Simulation summary

monoclinic Co$_{2}$GaS$_{3}$Cl (space group #8) | r2SCAN | volume: 20.8 Å³/atom
hexagonal KBaBi (space group #189) | r2SCAN | density: 4.97 g/cm³ | energy above competing phases: 52 meV/atom | cohesive energy: 2.60 eV/atom
tetragonal ZrNi$_{4}$P$_{2}$ (space group #136) | r2SCAN+rVV10 | magnetic moment: 0.00 μB/atom
cubic LaIrGe (space group #198) | r2SCAN | bulk modulus: 112 GPa
Sc3MnCo4 (space group Im-3m) | r2SCAN | volume: 14.3 Å³/atom
monoclinic LiPd$_{2}$GaO$_{6}$ (space group #15) | r2SCAN | volume: 11.4 Å³/atom
monoclinic CaBiO$_{2}$I (space group #11) | HSE06 | calculated band gap: 4.05 eV
CoZnH3 (space group Pm-3m) | r2SCAN | volume: 6.8 Å³/atom
cubic K$_{2}$NiOsO$_{6}$ (space group #225), transition: Néel | r2SCAN+rVV10 fit to orders | Curie-Weiss temperature by the fit to orders: -241 K | magnon bandwidth by the fit to orders: 52 meV | magnon speed by the fit to orders: 35.7 km/s
monoclinic Ni$_{10}$Rh$_{3}$H$_{5}$ (space group #12) | r2SCAN | largest atomic moment: 0.91 μB | magnetisation: 0.62 T | size of the spin polarisation at Fermi level: 78 % | lead of parallel spins over the best other order: 72 meV per magnetic atom
monoclinic Pt$_{2}$SeBr$_{2}$ (space group #15) | r2SCAN | volume: 25.4 Å³/atom
tetragonal Mn$_{2}$Fe$_{2}$Cu (space group #129), transition: Néel | r2SCAN | energy of disordered spins above the order: 241 meV per spin | share of their size that disordered spins keep: 98 % | change of pressure as the spins disorder: 1.1 GPa
tetragonal CsNiZnP$_{4}$ (space group #119) | r2SCAN | density: 4.62 g/cm³ | energy above competing phases: 109 meV/atom | cohesive energy: 3.28 eV/atom | states at Fermi level: 0.24 per eV per atom
monoclinic BaAs$_{3}$ (space group #12) | r2SCAN | volume: 28.1 Å³/atom
Sn2OICl (space group Cmme) | r2SCAN+rVV10 | density: 5.53 g/cm³ | energy above competing phases: 76 meV/atom | cohesive energy: 3.55 eV/atom
Rb2GeF6 (space group P-3m1) | r2SCAN | shear modulus: 15 GPa | Young's modulus: 39 GPa
monoclinic Cu$_{5}$Se$_{2}$S$_{10}$ (space group #10) | r2SCAN+rVV10 | magnetic moment: 0.00 μB/atom
monoclinic SrMnSi$_{2}$O$_{6}$ (space group #15), double counting: following, kelvin: 600 | PBEsol+DMFT at 600 K | magnetic ions' share of the states at the poorer edge of the gap by DMFT, taken as 0 if there is no gap or a wide band sets it: 0.0 % | mean lasting moment of the Mn atoms by DMFT: 4.9 μB
NaInS2 (space group Fd-3m) | PBE | volume: 21.4 Å³/atom [experiment: NaInS2 (R-3m): volume = 20.76 Å³/atom (diffraction)]
triclinic ordered Na$_{0.5}$Li$_{0.5}$BeN (space group #2) | r2SCAN+rVV10 | formation energy: -0.88 eV/atom
Sr2Nb5O10 (space group Amm2) | r2SCAN | density: 5.66 g/cm³ | energy above competing phases: 7 meV/atom | cohesive energy: 6.65 eV/atom | states at Fermi level: 0.12 per eV per atom
hexagonal Ti$_{2}$TlC (space group #194) | r2SCAN+rVV10 | magnetic moment: 0.00 μB/atom
cubic MnPdF$_{6}$ (space group #225) | PBE | magnetic moment: 0.62 μB/atom
orthorhombic NiFeSe$_{2}$ (space group #51) | r2SCAN+rVV10 | volume: 16.8 Å³/atom
monoclinic Ag$_{5}$CuPt$_{2}$O$_{8}$ (space group #12) | r2SCANh | largest atomic moment: 0.63 μB | magnetisation: 0.00 T
monoclinic CdPoO$_{3}$ (space group #9) | PBEsol | magnetic moment: 0.00 μB/atom
cubic Cs$_{2}$RhPdH$_{6}$ (space group #225) | r2SCAN | density: 5.60 g/cm³ | cohesive energy: 2.49 eV/atom | states at Fermi level: 0.18 per eV per atom
tetragonal TlCu$_{2}$VO$_{4}$ (space group #86) | r2SCAN | density: 4.78 g/cm³ | energy above competing phases: 95 meV/atom | cohesive energy: 4.65 eV/atom
tetragonal SrMgMn$_{2}$Ge$_{2}$ (space group #129) | r2SCAN | formation energy: -0.40 eV/atom
monoclinic Cs$_{3}$NiSiO$_{5}$ (space group #11) | r2SCAN+U | formation energy: -1.99 eV/atom
orthorhombic Fe$_{2}$MnSb (space group #63) | r2SCAN | largest atomic moment: 3.46 μB | magnetisation: 1.73 T | size of the spin polarisation at Fermi level: 36 % | lead of parallel spins over the best other order: 22 meV per magnetic atom
trigonal Mn$_{3}$V$_{2}$S$_{8}$ (space group #164) | PBE | density: 4.00 g/cm³ | energy above competing phases: 68 meV/atom | cohesive energy: 4.31 eV/atom | states at Fermi level: 0.59 per eV per atom